DFT results

Rb2CaMn2Te4 [C2/m], on the lattice of Cs2CaMn2Te4
functional: DFT-r2SCAN
maximum site-projected spin moment: 4.323 μB

Co5Pt6 [Immm, No. 71]
functional: DFT-r2SCAN
longitudinal wave velocity of the polycrystalline aggregate: 4.381 km s⁻¹
shear sound speed (polycrystalline): 2.215 km s⁻¹
θD from the mean sound velocity: 306.3 K

PbGeSi [P-3m1, No. 164]
functional: SevenNet-l3i5 (machine-learned potential)
lowest ω_opt(Γ) (< 0 if imaginary): 13.75 cm^-1

2H-TaS2 [P63/mmc, No. 194]
functional: RPA@r2SCAN
heat of formation: -1.25 eV atom⁻¹
experimental value: formation enthalpy -354 kJ/mol (powder, Kubaschewski's thermochemical tables)

In5SiS4 [I4/m, No. 87]
functional: DFT-PBEsol
remark: without LO-TO splitting
highest Γ-point phonon frequency: 281 cm^-1

MgZn2O3 [P3m1, No. 156]
functional: evGW0@PBEsol
calculated band gap: 3.25 eV
experimental value: MgZn2O3 (alloy, P63mc): band gap 3.99 eV (film, optical transmission)

CaInSeS [R3m]
functional: DFT-r2SCAN
density of states N(E) averaged over approximately EF ± 0.2 eV: 0.726 states/eV per atom
⟨vF⟩: 2.266 10⁵ m/s

ZrTa2Fe3 [P4/mmm, No. 123], spins ferromagnetic
functional: DFT (LDA)
remark: doubtful: it includes the strain energy of another functional's geometry
heat of formation: -0.18 eV atom⁻¹

InGa4NAs4 [R3m, No. 160]
functional: PET-MAD-S 1.6 (machine-learned potential)
volume per atom: 21.2 Å³/atom

Rh4Co2In2BC [I4/mmm, No. 139]
functional: DFT-PBEsol
B0: 224 GPa

Ba3TaTi2O9 [P-3m1]
functional: DFT-r2SCAN
density of states N(E) averaged over approximately EF ± 0.4 eV: 0.226 states/eV per atom

HfV2Te4 [Cm, No. 8]
functional: DFT-HSE06
calculated band gap: 0.30 eV

Ba2GeO2S2 [P21/m, No. 11]
functional: DFT-r2SCAN
calculated minimum direct energy gap: 3.315 eV

MgC2 [P42/mnm, No. 136], +3% biaxial strain in the (100) plane
functional: DFT-r2SCAN
volume per atom: 13.0 Å³/atom

Fe3C [R-3c, No. 167], spins 120° order
functional: DFT (LDA)
net magnetic moment μ: 0.00 μB/atom
experimental value: Fe3C (cementite, Pnma): saturation moment per atom 1.2 μB (291 K, average per Fe atom at 18 C)

AsS2 [C2/m]
functional: MS0
remark: doubtful: it includes the strain energy of another functional's geometry
heat of formation: -0.02 eV atom⁻¹

TiInCl6 [R-3]
functional: DFT (LDA)
B0: 40 GPa

Mn2Ir4GaAl [P4/mmm]
functional: r2SCAN+rVV10
heat of formation: -0.62 eV atom⁻¹

CaRu2BPb2 [P4/mmm, No. 123]
functional: PET-OMAD-S (machine-learned potential)
volume per atom: 19.2 Å³/atom

Hg3HfSe2Br6 [P21/c], +1.12% shear strain between [100] and [010]
functional: PET-OMAD-S (machine-learned potential)
strain-induced change in total energy: 0.130 meV per atom
τ: 0.130 GPa

Y4Al5Zn [Amm2, No. 38], +1% uniaxial strain along [100]
functional: MACE-MPA-0 (machine-learned potential)
strain-induced change in total energy: 0.803 meV per atom
uniaxial stress (+ tensile, − compressive): 1.170 GPa

Na2LaInSe4 [P2/m, No. 10], on the lattice of Na2LaBiSe4
functional: DFT-HSE06
calculated minimum direct energy gap: 1.252 eV

MnCo3Al2 [P-3m1, No. 164]
functional: OFR2
remark: doubtful: it includes the strain energy of another functional's geometry
heat of formation: -0.46 eV atom⁻¹

RuIrNi4Al2C [P4/mmm, No. 123], +3.6% uniaxial strain along [110], other dimensions held
functional: SevenNet-0 (machine-learned potential)
strain-induced change in total energy: 11.60 meV per atom
uniaxial stress (+ tensile, − compressive): 8.429 GPa